Simulation summary

VCo<sub>2</sub>Si in Fm-3m was studied in GGA-PBEsol, where its mass per unit volume equals 7.376 g/cc, its avg. NN distance r<sub>NN</sub> equals 2.433 Å, its length of lattice vector a equals 5.618 Å and its average distance from the V site to its 8 nearest neighbors equals 2.433 Å. In the lab, it shows a = 5.65 Å (polycrystal, 295 K, X-ray diffraction).
AuIn in Pm-3m was studied in GGA-PBE, where its mass per unit volume equals 12.02 g/cc, its avg. NN distance r<sub>NN</sub> equals 3.036 Å, its length of lattice vector a equals 3.506 Å and its smallest separation between any gold atom and another atom equals 3.036 Å.
Zn<sub>2</sub>AsH in P4/mmm was studied in GGA-PBEsol, where its mass per unit volume equals 6.172 g/cc, its avg. NN distance r<sub>NN</sub> equals 2.139 Å, its length of lattice vector a equals 3.928 Å, its unit-cell edge length c equals 3.604 Å and its average distance from the Zn site to its 2 nearest neighbors equals 1.964 Å.
VZrCN in R3m was studied in GGA-PBE, where its mass per unit volume equals 6.519 g/cc, its avg. NN distance r<sub>NN</sub> equals 2.166 Å, its length of lattice vector a equals 3.126 Å, its unit-cell edge length c equals 15.19 Å and its average distance from the V site to its 6 nearest neighbors equals 2.143 Å.
Within GGA-PBE, NiCoIn in P6<sub>3</sub>/mmc is found to have a mass per unit volume of 9.114 g/cc, an avg. NN distance r<sub>NN</sub> of 2.536 Å, a length of lattice vector a of 4.346 Å, a unit-cell edge length c of 5.178 Å and an average distance from the Co site to its 11 nearest neighbors of 2.695 Å.
MgZnO2 in P3m1 was studied in r²SCAN, where its mass per unit volume equals 4.273 g/cc, its avg. NN distance r<sub>NN</sub> equals 1.971 Å, its length of lattice vector a equals 3.262 Å, its unit-cell edge length c equals 5.130 Å and its smallest separation between any zinc atom and another atom equals 1.982 Å.
Within rev-vdW-DF2, MgP<sub>2</sub>H<sub>8</sub> in P-3m1 is found to have a mass per unit volume of 1.412 g/cc, an avg. NN distance r<sub>NN</sub> of 1.580 Å, a length of lattice vector a of 4.752 Å, a unit-cell edge length c of 5.671 Å and an average distance from the P site to its 4 nearest neighbors of 1.519 Å.
Within GGA-PBEsol, ordered Sn<sub>0.75</sub>Si<sub>0.25</sub>O<sub>2</sub> in P2/m is found to have a mass per unit volume of 6.397 g/cc, an avg. NN distance r<sub>NN</sub> of 1.943 Å, a length of lattice vector a of 4.609 Å, a lattice constant b of 3.100 Å, a unit-cell edge length c of 9.308 Å and a β angle of the conventional unit cell of 91.05 °.